DFT results

| formula | space group | case | functional | remark | result | observed |
|---|---|---|---|---|---|---|
| NaBiS2 | I41/amd | +0.5% uniaxial strain along [110] | HSE06@PBE | - | theoretical electronic band gap 1.19 eV | NaBiS2 (alloy, Fm-3m): band gap 1.4 eV (nanostructure, optical absorption) |
| In2Au3 | R-3m, #166 | - | RPA@r2SCAN | - | heat of formation -0.07 eV/atom | - |
| Cs3NbO4 | Imm2 | - | DFT-HSE06 | - | theoretical minimum vertical band gap 4.778 eV | - |
| Ga4PAsSb2 | I-42m | - | PET-OMat-S (machine-learned potential) | - | bulk modulus 53 GPa | - |
| Ni3MoGe2Si2 | Amm2, #38 | - | DFT-r2SCAN | - | heat of formation -0.13 eV/atom | - |
| Ta2ZrC3 | I4/mmm, #139 | - | r2SCAN+rVV10 | - | D(E) averaged from about 0.2 eV below to about 0.2 eV above EF 0.286 states/eV per atom | - |
| GaIn7Se4S4 | P3m1, #156 | +1.5% uniaxial deformation along [0001], cell otherwise fixed | rev-vdW-DF2 | - | hole effective mass (harmonic mean over directions) 0.226 m₀; E_strained − E_unstrained 0.528 meV/atom; uniaxial tensile stress (negative in compression) 0.461 GPa | - |
| BiSbSe3 | C2/m, #12 | - | PET-OMAD-S (machine-learned potential) | doubtful: it relaxed to a cell whose proportions differ from the given one's by over 8% | VRH shear modulus G 11.61 GPa; E_Hill 30.30 GPa; polycrystalline Poisson's ratio ν (Hill average) 0.305; isotropic aggregate VP 2.442 km s⁻¹; transverse sound velocity vt of the polycrystalline aggregate 1.293 km s⁻¹; Debye temperature ΘD from the average sound velocity 143.2 K | - |
| CaMg5AlGa | C2/c | - | PET-MAD-S 1.6 (machine-learned potential) | - | atomic volume 23.7 Å^3/atom | - |
| WCrSi4C6 | P3m1 | +2.4% biaxial strain in the (0001) plane | DFT-PBEsol | - | lattice strain Δd/d0 of the (0001) planes -1.065 % | - |
| Sc6O | P-31m, #162 | - | DFT-r2SCAN | - | unit-cell parameter a 5.712 Å; c 5.227 Å; crystallographic density Dx 3.213 g/cm³; mean NN distance 2.248 Å | - |
| Sn2HfS6 | P-31m, #162 | - | r2SCAN+D3(BJ) | - | bulk modulus 35 GPa | - |
| Cs6OSe2 | P-3m1, #164 | at 0.5 GPa | DFT-HSE06 | - | theoretical minimum vertical band gap 2.967 eV; hole effective mass (harmonic mean over directions) 1.171 m₀ | - |
| MgSnCl6 | R-3 | - | DFT-PBEsol | - | hole effective mass (harmonic mean over directions) 0.951 m₀; VRH shear modulus G 18.82 GPa; E_Hill 45.81 GPa; c11 45.12 GPa; c12 8.86 GPa | - |
| Cs2BaSrTe2F2 | P4mm | at 6 GPa | DFT-HSE06 | - | atomic volume 28.2 Å^3/atom | - |
| Zr2GeAsTe2 | P-4m2, #115 | - | HSE06+D3(BJ) | - | D(E) averaged from about 0.2 eV below to about 0.2 eV above EF 0.236 states/eV per atom | - |